Calculated properties

[DFT-PBEsol] B2 HfCo (Pm-3m, no. 221): volume = 15 A^3/atom; vs measured: volume = 15.84 Å³/atom (diffraction)
[rVV10] K2ZnSn2Se6 (P4/ncc, no. 130): volume = 31 A^3/atom; vs measured: volume = 29.55 Å³/atom (293 K, diffraction)
[optB88-vdW] monoclinic WO3 (P21/c): cell length a = 7.470 angstrom, unit cell dimension b = 7.423 angstrom, unit-cell parameter c = 10.550 angstrom, beta = 133.64 °; vs measured: a = 7.297, b = 7.528, c = 7.68 Å (monoclinic, powder, P21/n setting, XRD Rietveld refinement, on the paper's own axes)
[r2SCAN0] Cs2SnI6 (Fm-3m, no. 225), geometry: r2SCAN-rVV10: calculated bandgap energy = 1.6 eV
[optB86b-vdW] hexagonal Laves phase YOs2: volume = 18 A^3/atom
[DFT (LDA)] B2 YAg: volume = 22 A^3/atom; vs measured: volume = 23.70 Å³/atom (diffraction)
[rVV10] potassium red bronze (KMo3O9): spin contribution to the Mo magnetic moment = 0.00 Bohr magnetons
[optB88-vdW] Li2In2GeS6 (Cc, no. 9): calculated bandgap energy = 1.9 eV; vs measured: band gap = 3.45 eV (powder)
[r2SCAN+D3] β-Ge3N4 (P63/m, no. 176): E_f = -0.2 eV/atom; vs measured: Ge3N4 (phase not stated): formation enthalpy = -65.3 kJ/mol (298 K)
[DFT-PBEsol] sillenite Bi12GeO20 (remark: of the electrons alone, at long wavelengths): refractive index = 2.55, birefringence = 0.000; vs measured: refractive index = 2.55 (body-centred cubic, at 510 nm, 298 K)
[LAK] BaCuSF (P4/nmm): volume = 20 A^3/atom
[r2SCAN0] D022 VPt3 (I4/mmm): volume = 15 A^3/atom; vs measured: volume = 14.58 Å³/atom (diffraction)